Compound  Symmetry  System  lab value  Functional  Result
GaCl3  C2/m  -  -  r²SCAN  electron effective mass m* 0.71 m_e
Ga2AlP3  Cmc2_1  (310) facet  -  r²SCAN  surface energy per unit area 0.83 J m-2
Pd6Sn5  C2/c  -  -  r²SCAN  B0 122 GPa
Mg5TeSe3S  R3m  -  -  HSE06+D3  theoretical energy band gap 1.47 eV
Sr2Ca3V3O13  P1  -  -  r2SCAN+rVV10  V/N 13.9 Å3/atom
Sc6Sb2N5  P6_3/mmc  -  -  r2SCAN+rVV10  density 5.00 g cm⁻³; formation energy with respect to competing phases 77 meV/atom; cohesive energy Ec 6.05 eV atom⁻¹; N(EF) 0.19 per eV per atom
LiNb3O8  P-421m  -  LiNb3O8 (P21/c): band gap 3.89 eV (powder, optical absorption edge), band gap 3.71 eV (powder, diffuse reflectance)  HSE  theoretical direct gap Eg^dir 3.59 eV; theoretical band gap in the presence of spin-orbit coupling 3.59 eV
Eu2B2O5  P2_1/c  -  -  r²SCAN  B0 81 GPa